r²SCAN+U gives LaAgMgFeO6 (Pc) a largest spin moment within a sphere of 3.25 μB and a best other order less best altermagnet of -13 meV per magnetic atom.
r²SCAN+U gives SrLaMnTiO6 (No. 7) a largest spin moment within a sphere of 3.27 μB and a best other order less best altermagnet of -0.4 meV per magnetic atom.
r²SCAN+U predicts that Li3Cr2TiO6 (No. 2) has a largest spin moment within a sphere of 2.39 μB.
r²SCAN+U+rVV10 gives RbKCuBr4 (No. 11) a largest spin moment within a sphere of 0.43 μB.
r²SCAN+rVV10 gives Na3Ca2NpSe6 (No. 12) a largest spin moment within a sphere of 2.63 μB.
r2SCAN gives Y3Co4Al4 (I-43m) a largest spin moment within a sphere of 0.91 μB.
r2SCAN gives TaCrGaC (No. 164) a largest spin moment within a sphere of 2.10 μB.
r²SCAN+U gives Fr2NpO4 (No. 139) a largest spin moment within a sphere of 0.95 μB.
As measured, CuF2 (monoclinic distorted rutile, P21/c) has an ordered moment of 0.75 μB (for Cu, neutron powder diffraction). r²SCAN+U gives rutile CuF2 (No. 136) a largest spin moment within a sphere of 0.80 μB, a mean spin splitting in the top 1 eV of filled states of 0.092 eV, a mean spin splitting in the bottom 1 eV of empty states of 0.063 eV and a best other order less best altermagnet of 2.3 meV per magnetic atom.
r²SCAN+U gives La3Co2O9 (No. 9) a largest spin moment within a sphere of 1.35 μB and a best other order less best altermagnet of -0.8 meV per magnetic atom.
r2SCAN predicts that FeAu8 (No. 139) has a largest spin moment within a sphere of 3.31 μB.
r2SCAN predicts that LaMnRhSi2 (No. 119) has a largest spin moment within a sphere of 3.39 μB.
r2SCAN gives YScCr2B8 (No. 10) a largest spin moment within a sphere of 1.56 μB.
In experiments on CuFeS2 (I-42d), the ordered moment is 3.85 μB (for Fe). r2SCAN gives chalcopyrite CuFeS2 a largest spin moment within a sphere of 3.36 μB, a mean spin splitting in the top 1 eV of filled states of 0.018 eV, a mean spin splitting in the bottom 1 eV of empty states of 0.005 eV and a best other order less best altermagnet of 66 meV per magnetic atom.
r2SCAN gives Y3Mn4Ge4 (No. 71) a largest spin moment within a sphere of 3.68 μB and a best other order less best altermagnet of -102 meV per magnetic atom.
r2SCAN gives LaY2Al (No. 123) a largest spin moment within a sphere of 0.27 μB.
r2SCAN gives VRhP (P-62m) a largest spin moment within a sphere of 1.63 μB.
r2SCAN gives HfCr6Ga6 (No. 44) a largest spin moment within a sphere of 2.74 μB and a best other order less best altermagnet of -167 meV per magnetic atom.
r²SCAN+rVV10 gives Fr2TcBr6 (No. 225) a largest spin moment within a sphere of 2.21 μB.
r2SCAN predicts that Co2RuIr2 (P-3m1) has a largest spin moment within a sphere of 2.04 μB.
As measured, Sr2CaIrO6 (P21/c) has an ordered moment of 1.33 μB (for Ir, by neutron diffraction). r2SCAN predicts that Sr2CaIrO6 (No. 14) has a largest spin moment within a sphere of 1.17 μB, a mean spin splitting in the top 1 eV of filled states of 0.016 eV, a mean spin splitting in the bottom 1 eV of empty states of 0.011 eV and a best other order less best altermagnet of 0.2 meV per magnetic atom.
r2SCAN gives MnPd2Au3 (Fddd) a largest spin moment within a sphere of 4.33 μB.
r²SCAN+U+rVV10 gives BiFe2Cl8 (No. 12) a largest spin moment within a sphere of 3.65 μB.
r2SCAN gives Mg4VN4 (No. 2) a largest spin moment within a sphere of 0.26 μB.